Calculated properties

DFT (r2SCAN) predicts that BaZnOSe (space group Cmcm) has a K0 of 59 GPa.
HSE06, on the structure from r2SCANh, of the electrons alone, at long wavelengths predicts that LaGeS3 (space group P21/c) has a refractive index n (HSE06) of 2.445 and a birefringence at the HSE06 level of 0.045.
DFT (r2SCAN) gives wurtz-stannite Cu₂CdSiSe₄ a κL along a at 300 K (BTE, r2SCAN) of 3.01 W m⁻¹ K⁻¹, a κph(300 K) parallel to b from the Peierls–Boltzmann equation at the r²SCAN level of 2.31 W m⁻¹ K⁻¹, a κL,c(300 K) from DFT (r2SCAN) + phonon BTE of 3.12 W m⁻¹ K⁻¹, a r2SCAN BTE mean free path Λ50 at 50% thermal conductivity accumulation at 300 K of 127.9 nm, an average lattice thermal conductivity κL at 300 K without isotope scattering (Boltzmann transport equation, r2SCAN) of 2.84 W m⁻¹ K⁻¹ and a 4-phonon to total scattering rate ratio for heat-carrying modes (phonon BTE, r2SCAN, 300 K) of 15.1 %.
r2SCAN, for the best-conducting or the mean polarisation predicts that Sc₁₁Os₄ (space group Fm3̄m) (remark: above a zero of ε1 at 1.04 eV that is too damped to count) has a lowest plasmon energy for the most conductive or the average polarisation of 14.02 eV.
hybrid DFT (HSE06) predicts that double perovskite Ba₂SmSbO₆ (remark: 4f levels left out) has a calculated smallest direct band-gap energy Eg,dir of 5.80 eV.
r2SCAN+U with the gap of HSE06, with independent particles gives Fe₇Ti₅O₁₈ (space group P1) an extinction coefficient κ of the film at a wavelength of 248 nm of 0.87 and an optical constant n of the film at a wavelength of 248 nm of 2.46.
r2SCAN+U gives BaV₁₃O₁₈ (space group P1̄) a V/N of 10.7 A^3/atom. Measurements on BaV13O18 (R-3) find a volume of 10.09 Å³/atom (diffraction).
DFT (r2SCAN) gives the (111) surface of GdAu (space group Cmcm) an electron work function of 3.27 eV.
DFT (r2SCAN) gives Sr₂Ag₃In(112̄) (space group Cm) a surface energy σ of 0.63 J m-2.
DFT (r2SCAN) predicts that Sc₂Cu₃Al₅(043) (space group Cmc2₁) has a surface energy σ of 1.64 J m-2.
DFT (r2SCAN) gives Mg₆Ni₁₆Ge₇ (space group Fm3̄m) a fraction of the positive contribution to thermal expansion canceled by modes with negative Grüneisen parameters at 300 K (r2SCAN) of 0.00 %, a mean linear thermal expansion coefficient at 300 K within the full quasi-harmonic approximation (r2SCAN) of 13.7 ppm/K and a r2SCAN estimate of the isochoric thermal pressure slope dP_th/dT at high T of 5.84 MPa/K.
DFT (r2SCAN) predicts that Y2MoO6 (space group C2/c) has a modulus of elasticity in shear of 57 GPa and a tensile modulus of 149 GPa.
hybrid DFT (HSE06) gives SrAs₂O₆ (space group P6₃/mcm) a calculated smallest direct band-gap energy Eg,dir of 5.91 eV.
DFT (r2SCAN) predicts that Pd5CdAs (space group P4/mmm) has a mass density of 10.51 g/cm³, a formation energy with respect to competing phases of -46 meV atom⁻¹ and a total density of states (TDOS) at EF of 0.30 per eV per atom.
DFT (r2SCAN) gives BaZnOTe (space group P6₃mc) a V/N of 25.9 A^3/atom.
hybrid DFT (HSE06) gives H-LaBO3 (space group P21/m) a calculated smallest direct band-gap energy Eg,dir of 6.56 eV, a mass density of 5.11 g/cm³ and a formation energy with respect to competing phases of 10 meV atom⁻¹. As measured, it has a density of 5.06 g/cm³ (high-temperature monoclinic, directly measured density).
DFT (r2SCAN) gives Ho₃Ni₂Sn₃ (space group Cmcm) a mass density of 9.29 g/cm³, a formation energy with respect to competing phases of 3 meV atom⁻¹ and a total density of states (TDOS) at EF of 0.35 per eV per atom.
DFT (r2SCAN) predicts that the (201) surface of Y4SiTe3 (space group Cmmm) has a surface energy σ of 0.54 J m-2.
Boltzmann equation in the hybrid HSE06 predicts that zincblende Ge₀.₅Si₀.₅ has an off-diagonal fraction κOD/κL at 300 K from phonon Boltzmann transport at the HSE06 level of 0.23 %, a lattice thermal conductivity anisotropy ratio κ_max/κ_min at 300 K (BTE, HSE06) of 1.00, a lattice thermal conductivity along the least conductive direction at 300 K (BTE, HSE06) of 136.17 W m⁻¹ K⁻¹, a mean ratio of phonon linewidth to phonon frequency at 300 K from the Boltzmann equation with HSE06 force constants of 0.15 % and a Tr(κph)/3 at 300 K at the HSE06 level of 136.2 W m⁻¹ K⁻¹.
Boltzmann equation in the hybrid HSE06 predicts that zinc-blende ZnS (space group F-43m) (temperature: 300, grain: 20) has a mean phonon thermal conductivity at 300 K from Boltzmann transport with the HSE06 hybrid functional of 35.35 W m⁻¹ K⁻¹, a lattice thermal conductivity along the least conductive direction at 300 K (BTE, HSE06) of 35.35 W m⁻¹ K⁻¹, a lattice thermal conductivity anisotropy ratio κ_max/κ_min at 300 K (BTE, HSE06) of 1.00, a mean ratio of phonon linewidth to phonon frequency at 300 K from the Boltzmann equation with HSE06 force constants of 1.93 %, an off-diagonal fraction κOD/κL at 300 K from phonon Boltzmann transport at the HSE06 level of 1.00 % and an isotropically averaged κph for 20 nm grains at 300 K at the HSE06 level of 4.39 W m⁻¹ K⁻¹. In the lab, ZnS (F-43m) shows a thermal conductivity of 27 W/(m K) (m-ZnS grade).
DFT (r2SCAN) gives BeCdSn₂As₄ (space group I4̄) a lattice thermal conductivity along the most conductive direction at 300 K (BTE, r2SCAN) of 13.02 W m⁻¹ K⁻¹.
DFT (r2SCAN) predicts that TiMoN2 (space group P63/mmc) has a V/N of 9.8 A^3/atom.
r2SCAN+rVV10 predicts that B-type Dy₂O₃ (remark: 4f moments left out) has a magnetization M of 0.00 μ_B/atom.
HSEsol predicts that In₄SnTe₈ (space group R3m) has a formation enthalpy of -0.28 eV atom⁻¹.
hybrid DFT (HSE06) gives Ba₅Ga₆O₁₄ (space group Cmc2₁) a formation enthalpy of -2.36 eV atom⁻¹.
DFT (r2SCAN) gives the (102) surface of BaAg2Sn2 (space group I4/mmm) an electron work function of 3.46 eV.
PBE0 predicts that orthorhombic CaTiO3 (space group Pnma) has a calculated electronic band gap of 4.68 eV. Experiment gives it a band gap of 3.49 eV (perovskite, commercial sample).
anisotropic Eliashberg theory in r2SCAN gives Ba2CuAg (space group R3m) a Tc (anisotropic Eliashberg, r2SCAN) of 0.0 K.
r2SCAN, from the Fermi surface gives Zr3Nb2Ge3 (space group P63/mcm) a mean plasma frequency of 2.60 eV.
DFT (r2SCAN) gives Ba₂In₂O₅ (space group Ima2) a lattice thermal conductivity along the most conductive direction at 300 K (BTE, r2SCAN) of 2.96 W m⁻¹ K⁻¹.
r2SCAN+rVV10 predicts that SrBi2O(BO3)2 (space group P63/m) has a modulus of elasticity in shear of 40 GPa and a tensile modulus of 103 GPa.
AMSET without the carriers' screening of phonons (r2SCAN's bands fitted to HSE06's, with spin-orbit coupling) gives In₄Te₃ (space group Pnnm) a Fröhlich scattering fraction for electrons in the impurity-free crystal at 300 K of 98 %, an AMSET n-type PF_best/PF_worst at 300 K and the optimal doping for the best axis of 1.6, a maximum n-type power factor along the best axis at 300 K (AMSET) of 6.1 μW/(cm K²), an AMSET n-type conductivity at 300 K for n = 10¹⁹ cm⁻³ of 424 S/cm and an electron mobility at n = 10¹⁹ cm⁻³ and 300 K (AMSET) of 264 cm2/V·s.